Calculated properties

1. ordered Cd0.25Zn0.75Se0.5Te0.5 in Pmm2: DFT (PBEsol) computed band gap 0.70 eV
2. ZrSn5Ga2O2 in Amm2: r2SCAN meta-GGA volume 20.6 Å³/atom
3. Cd2ZnTe3 (cadmium zinc telluride) in Immm: DFT (PBEsol) formation energy -0.21 eV/atom
4. RuF2Br2 in Cmmm: optB88-vdW (remark: not the ground state) volume 18.9 Å³/atom
5. ZrRh in Pm-3m: PET-OMat-S (machine-learned potential) elastic constant C11 110.8 GPa, elastic constant C12 182.7 GPa, elastic constant C44 38.81 GPa
6. Ba2TlNbO6 (barium thallium niobium oxide) in R-3: MACE-MPA-0 (machine-learned potential) energy relative to the I4/m structure -0.17 meV/atom
7. Sc4ZrFe5 in P4/mmm, at 6 GPa: r2SCAN meta-GGA elastic constant C33 210.7 GPa, elastic constant C44 48.51 GPa, largest spin moment on one atom 2.314 μB, Poisson's ratio (Hill average) 0.307, longitudinal speed of sound in a polycrystal 5.562 km/s, transverse speed of sound in a polycrystal 2.934 km/s
8. Nb3Pd intermetallic in Pm-3n: HISS volume 17.1 Å³/atom
9. D03 triiron aluminide, -1% (111) biaxial strain: SCAN+rVV10 (remark: doubtful) energy relative to the unstrained cell 1.502 meV/atom, mean in-plane stress, positive in tension -3.405 GPa
10. Co3Pt4Cu5 intermetallic in P3m1, +0.75% [11-20] uniaxial strain: r2SCAN meta-GGA magnetic moment 0.51 μB/atom
11. SiGe5O12 in Cm, 1.5 GPa: PET-MAD-S 1.6 (machine-learned potential) volume 13.8 Å³/atom
12. LiAlSiS4 in I-4: HSE06 hybrid DFT computed band gap 4.56 eV
13. Sr4Cd3Ga intermetallic in Pmm2: PET-MAD-S 1.6 (machine-learned potential) formation energy -0.34 eV/atom
14. lithium hexafluorohafnate in P-31m: r2SCAN+D3(BJ) volume 10.7 Å³/atom [measured: volume 11.06 Å³/atom (293 K, diffraction)]
15. MnAu5 intermetallic in Cmmm: MACE-MPA-0 (machine-learned potential) bulk modulus 125 GPa
16. CaY2Au2AgIn3 in Ima2: DFT-LDA (remark: doubtful: it includes the strain energy of another functional's geometry) formation energy -0.70 eV/atom
17. Ta2V2CrRh intermetallic in Pm: r2SCAN meta-GGA lattice constant a 4.324 Å, lattice constant b 4.331 Å, lattice constant c 5.157 Å, density 11.71 g/cm³, mean distance to the nearest neighbour 2.628 Å
18. Pu4BiAs3 (plutonium bismuth arsenide) in Pm-3m: DFT (PBEsol) volume 25.9 Å³/atom
19. PtGeO in Pca21: r2SCAN meta-GGA elastic Debye temperature 349.6 K
20. Cs2BaIrO4 in I-4m2: HSE06 hybrid DFT (remark: not the ground state) magnetic moment 0.00 μB/atom
21. Cs2AgGeBr5Cl in I4mm: HSE03 computed band gap 0.00 eV
22. Mg4WTe3O16 in C2, -2% biaxial strain in the (001) plane: r2SCAN meta-GGA electron effective mass 0.61 m_e
23. LaFCl2 in R3m, 8 GPa: HSE06+D3 (remark: doubtful: two programs disagree under rev-vdW-DF2) computed smallest direct gap 6.325 eV
24. ordered Sn0.25Ge0.5Si0.25S2 in P-4, in the SnGe2SiSe8 lattice: PBE0-1/3 onset of strong absorption (10 per μm) 4.868 eV, reflectance at 589 nm 14.45 %, refractive index at 589 nm 2.227, extinction coefficient at 589 nm 0.000, refractive index at 193 nm 2.979, extinction coefficient at 193 nm 0.841
25. Ni2AgPb intermetallic in I4/mmm: MACE-MPA-0 (machine-learned potential) energy relative to the I4/mmm structure 0.00 meV/atom
26. KRhF6 (potassium rhodium fluoride) in R-3, +2% (10-10) biaxial strain: DFT (PBEsol) volume 14.9 Å³/atom
27. Hg3S2Se in R3m: DFT (PBEsol) (remark: without LO-TO splitting) highest zone-center phonon 269 cm-1
28. PdGeS2Se in C2/m, -0.75% (010) biaxial strain: r2SCAN+rVV10 lattice constant a 14.21 Å, lattice constant b 3.510 Å, lattice constant c 9.293 Å, density 4.840 g/cm³, mean distance to the nearest neighbour 2.283 Å, shortest distance from Se to its first shell of neighbours 2.375 Å
29. BaCuZn2 intermetallic in R-3m: r2SCAN meta-GGA formation energy -0.17 eV/atom
30. Cs2KCrBrCl5 in I4mm: SevenNet-l3i5 (machine-learned potential) bulk modulus 16 GPa
31. AuAg2SnBi intermetallic in P3m1: SCAN+rVV10 (remark: doubtful: it includes the strain energy of another functional's geometry) formation energy 0.16 eV/atom
32. KErS2 (potassium erbium sulfide) in P63/mmc: PET-OMat-S (machine-learned potential) bulk modulus 43 GPa